Computed values

compound	space group	system	functional	result	experiment
Pb2SSe	P3m1	-	MACE-MPA-0 (machine-learned potential)	lowest optical-branch frequency at the BZ center (negative for an imaginary mode) 25.83 cm-1	-
IrRhAl$_{2}$	P4/mmm	-	GGA-PBEsol	lowest optical-branch frequency at the BZ center (negative for an imaginary mode) 137.0 cm-1; basal-plane ρ$_{e}$-ph at room temperature 5.936 uOhm cm; phonon resistivity ρ$_{ph}$ parallel to c at room temperature 5.454 uOhm cm; electron-phonon coupling parameter 0.229; electron MFP at room temperature 51.07 nm	-
WNbCSi	Pmm2	-	PET-OMat-S (machine-learned potential)	lowest optical-branch frequency at the BZ center (negative for an imaginary mode) 117.2 cm-1	-
Zn$_{3}$STe$_{2}$	I$\bar{4}$m2	-	GGA-PBEsol	lowest optical-branch frequency at the BZ center (negative for an imaginary mode) 51.66 cm-1	-
NbRuN	P4/nmm	-	GGA-PBEsol	lowest optical-branch frequency at the BZ center (negative for an imaginary mode) 96.95 cm-1	-
Cs$_{2}$Sb$_{2}$Al$_{2}$O$_{7}$	P$\bar{3}$m1	-	GGA-PBEsol	lowest optical-branch frequency at the BZ center (negative for an imaginary mode) 37.97 cm-1; lattice thermal conductivity at room temperature, averaged over x, y and z 1.780 W/(m K); phonon thermal conductivity κ$_{ph}$ in the plane normal to c at room temperature 2.288 W/(m K); κ$_{ph}$ ∥ c at room temperature 0.764 W/(m K); average κ$_{L}$ at room temperature (isotopically pure) 1.781 W/(m K)	-
Ru2GeSi	P4/mmm	-	r²SCAN	lowest optical-branch frequency at the BZ center (negative for an imaginary mode) 117.5 cm-1; basal-plane ρ$_{e}$-ph at room temperature 4.629 uOhm cm; phonon resistivity ρ$_{ph}$ parallel to c at room temperature 6.143 uOhm cm; electron-phonon coupling parameter 0.169; electron MFP at room temperature 34.41 nm	-
ordered In$_{0.5}$Sc$_{0.5}$N	R3m	-	GGA-PBEsol	lowest optical-branch frequency at the BZ center (negative for an imaginary mode) 106.3 cm-1; one-third of the trace of the high-frequency dielectric tensor 7.104; lattice thermal conductivity at room temperature, averaged over x, y and z 60.76 W/(m K); phonon thermal conductivity κ$_{ph}$ in the plane normal to c at room temperature 72.32 W/(m K); κ$_{ph}$ ∥ c at room temperature 37.65 W/(m K); average κ$_{L}$ at room temperature (isotopically pure) 61.06 W/(m K)	-
Nb3WAl2C2	P3m1	-	r²SCAN	lowest optical-branch frequency at the BZ center (negative for an imaginary mode) 77.89 cm-1	-
LiIS$_{3}$	P6$_{3}$	-	GGA-PBEsol	lowest optical-branch frequency at the BZ center (negative for an imaginary mode) 19.74 cm-1; one-third of the trace of the high-frequency dielectric tensor 5.172; n$_{∞}$ (orientational average) 2.274	-
antifluorite dilithium selenide	-	at 6 GPa	GGA-PBEsol	lowest optical-branch frequency at the BZ center (negative for an imaginary mode) 358.7 cm-1; lattice thermal conductivity at room temperature, averaged over x, y and z 25.51 W/(m K); average κ$_{L}$ at room temperature (isotopically pure) 31.14 W/(m K)	-
anatase (titania)	-	at 3 GPa	GGA-PBEsol	lowest optical-branch frequency at the BZ center (negative for an imaginary mode) 147.5 cm-1; lattice thermal conductivity at room temperature, averaged over x, y and z 10.40 W/(m K); phonon thermal conductivity κ$_{ph}$ in the plane normal to c at room temperature 12.52 W/(m K); κ$_{ph}$ ∥ c at room temperature 6.152 W/(m K); average κ$_{L}$ at room temperature (isotopically pure) 10.43 W/(m K)	TiO2 (I41/amd): thermal conductivity 13.9 W/(m K) (film, 345 nm, in the basal plane, 295 K, beam-offset time-domain thermoreflectance), thermal conductivity 4.3 W/(m K) (film, 345 nm, along c, 295 K, time-domain thermoreflectance); TiO2 (anatase, I41/amd): thermal conductivity 5.7 W/(m K) (300 nm polycrystalline sputtered film, through-thickness, electrical conductivity below 3 S/m, pulsed light heating thermoreflectance)
Ca$_{2}$AsCl	R$\bar{3}$m	-	PBEsol+D3	lowest optical-branch frequency at the BZ center (negative for an imaginary mode) 106.6 cm-1	-
hexagonal WC	P-6m2	-	GGA-PBEsol	lowest optical-branch frequency at the BZ center (negative for an imaginary mode) 590.8 cm-1; basal-plane ρ$_{e}$-ph at room temperature 11.11 uOhm cm; phonon resistivity ρ$_{ph}$ parallel to c at room temperature 11.21 uOhm cm; electron-phonon coupling parameter 0.155; electron MFP at room temperature 25.12 nm	resistivity 19 μΩ cm
TiIr$_{3}$	I4/mmm	-	GGA-PBEsol	lowest optical-branch frequency at the BZ center (negative for an imaginary mode) 109.0 cm-1; basal-plane ρ$_{e}$-ph at room temperature 20.64 uOhm cm; phonon resistivity ρ$_{ph}$ parallel to c at room temperature 19.74 uOhm cm; electron-phonon coupling parameter 0.467; electron MFP at room temperature 4.825 nm	-
ordered Hf$_{0.5}$Ti$_{0.5}$B	P4/mmm	-	r²SCAN	lowest optical-branch frequency at the BZ center (negative for an imaginary mode) 172.5 cm-1	-